Crystal	Symmetry	Method	Result	experiment
gamma-TiCu	-	PBE	cell volume per atom 14.4 A^3/atom	volume = 14.22 Å³/atom (diffraction)
ordered Sn0.625Si0.375	P3m1, #156	PBEsol	ρ 4.930 g/cm^3; average nearest-neighbor distance ⟨dNN⟩ 2.585 Å; unit-cell parameter a 4.297 Å; c-axis length 14.28 Å; mean distance d_avg of the 4 nearest atoms from the Sn site 2.727 Å	-